DFT results

crystal  symmetry  system  theory  remark  result  measured
rhombohedral Ga2NAs  No. 160  -  mBEEF  -  density of states within about 0.2 eV of the Fermi energy 0.118 states/eV per atom  -
Mg2CdHgTe4  I-4  -  PBEsol+D3  -  mean atomic volume 33.2 Å3/atom  -
tetragonal BeAg2SiO4  No. 82  -  DFT-r2SCAN  -  ρ_calc 5.924 g/cm3; mean nearest-neighbour (NN) spacing 1.831 angstrom; unit-cell parameter a 4.866 angstrom; unit cell dimension c 7.502 angstrom; mean bond length between the Si site and its 4 nearest neighbours 1.636 angstrom  -
tetragonal zirconium chloride (ZrCl4)  No. 121  at a pressure of 2 GPa  HSE06+D3  -  mean atomic volume 28.2 Å3/atom  ZrCl4 (P2/c) at ambient pressure: volume 27.82 Å³/atom (diffraction)
orthorhombic Cu2RhAl3 intermetallic  No. 65  -  DFT-r2SCAN  -  formation enthalpy -0.56 eV atom⁻¹  -
GaAlB3N5  R3m  at 5 GPa  DFT-r2SCAN  -  mean atomic volume 7.7 Å3/atom  -
Ti2VRh  P4/mmm  -  DFT-HSE06  -  Debye temperature from elastic constants 454.6 K  -
tetragonal cesium strontium hydride (Cs2SrH4)  No. 139  -  WC  -  mean atomic volume 25.1 Å3/atom  -
L12 TaIr3  No. 221  at a pressure of 6 GPa  DFT-HSE06  without LO-TO splitting  highest phonon wavenumber at q = 0 (without LO–TO splitting) 196 cm⁻¹  -
ZrTiRh  P4/nmm  -  DFT-r2SCAN  -  density of states within about 0.2 eV of the Fermi energy 0.641 states/eV per atom  -
SrCu3Si2  P6/mmm  -  DFT-HSE06  -  density of states within about 0.2 eV of the Fermi energy 0.337 states/eV per atom  -
tetragonal strontium ruthenium phosphide (SrRuP)  No. 129  under biaxial strain of -0.8% in the (001) plane  DFT-HSE06  without LO-TO splitting  highest phonon wavenumber at q = 0 (without LO–TO splitting) 383 cm⁻¹  -